First-principles data

Q: What does DFT (r2SCAN) give for In$_{6}$Zn$_{2}$RhZr$_{2}$ (P4/mmm)?
A: The shear modulus G is 50.2 GPa, the modulus of elasticity is 129 GPa, the Poisson's ratio ν is 0.28, the ρ$_{calc}$ is 8.22 g/cc, the bulk modulus B is 97.8 GPa and the universal anisotropic index is 0.04.

Task: estimate the r2SCAN+rVV10 result for C9H11NOS (P-1).
Answer: shear modulus G 5.3 GPa, modulus of elasticity 13.8 GPa, Poisson's ratio ν 0.30, ρ$_{calc}$ 1.41 g/cc, bulk modulus B 10.7 GPa and universal anisotropic index 3.2

Task: estimate the DFT (r2SCAN) result for Sr3In2Ge4 (C2/m).
Answer: shear modulus G 28.2 GPa, modulus of elasticity 70.5 GPa, Poisson's ratio ν 0.25, ρ$_{calc}$ 5.40 g/cc, bulk modulus B 46.2 GPa and universal anisotropic index 0.68

Task: estimate the DFT (r2SCAN) result for Ir$_{5}$Rh$_{2}$Fe (I4/mmm).
Answer: shear modulus G 182 GPa, modulus of elasticity 459 GPa, Poisson's ratio ν 0.26, ρ$_{calc}$ 18.3 g/cc, bulk modulus B 318 GPa and universal anisotropic index 0.34

Q: What does r2SCAN+rVV10 give for V(CN2)F (Cmcm)?
A: The shear modulus G is 33.2 GPa, the modulus of elasticity is 81.1 GPa, the Poisson's ratio ν is 0.22, the ρ$_{calc}$ is 3.44 g/cc, the bulk modulus B is 36.9 GPa and the universal anisotropic index is 2.3.

Q: What does DFT (r2SCAN) give for Nb$_{2}$Ta$_{5}$Ti$_{5}$ (P-1)?
A: The shear modulus G is 42.9 GPa, the modulus of elasticity is 118 GPa, the Poisson's ratio ν is 0.37, the ρ$_{calc}$ is 10.4 g/cc, the bulk modulus B is 153 GPa and the universal anisotropic index is 0.40.

Task: estimate the DFT (r2SCAN) result for Ca4InAl (C2/c).
Answer: shear modulus G 14.2 GPa, modulus of elasticity 36.3 GPa, Poisson's ratio ν 0.28, ρ$_{calc}$ 2.59 g/cc, bulk modulus B 26.4 GPa and universal anisotropic index 2.9

Q: What does DFT (r2SCAN) give for Zn$_{2}$Ca$_{2}$BaGe$_{2}$ (R-3m)?
A: The shear modulus G is 25.0 GPa, the modulus of elasticity is 62.0 GPa, the Poisson's ratio ν is 0.24, the ρ$_{calc}$ is 4.68 g/cc, the bulk modulus B is 39.2 GPa and the universal anisotropic index is 1.8.

Q: What does DFT (r2SCAN) give for IrPt3 (P4/nmm)?
A: The shear modulus G is 86.5 GPa, the modulus of elasticity is 236 GPa, the Poisson's ratio ν is 0.37, the ρ$_{calc}$ is 21.5 g/cc, the bulk modulus B is 294 GPa and the universal anisotropic index is 0.24.

Task: estimate the DFT (r2SCAN) result for ZnNdPO (R-3m).
Answer: shear modulus G 57.3 GPa, modulus of elasticity 145 GPa, Poisson's ratio ν 0.27, ρ$_{calc}$ 5.99 g/cc, bulk modulus B 104 GPa and universal anisotropic index 0.08

Task: estimate the r2SCAN+U result for VSr$_{2}$O$_{4}$ (P2$_{1}$/c).
Answer: shear modulus G 40.7 GPa, modulus of elasticity 106 GPa, Poisson's ratio ν 0.30, ρ$_{calc}$ 4.54 g/cc, bulk modulus B 86.4 GPa and universal anisotropic index 0.39
In experiments on VSr2O4 (I4/mmm), the bulk modulus is 135 GPa (powder, Vinet fit).

Task: estimate the DFT (r2SCAN) result for Al$_{3}$Rh$_{4}$Hf (R-3m).
Answer: shear modulus G 48.2 GPa, modulus of elasticity 134 GPa, Poisson's ratio ν 0.39, ρ$_{calc}$ 9.74 g/cc, bulk modulus B 207 GPa and universal anisotropic index 4.8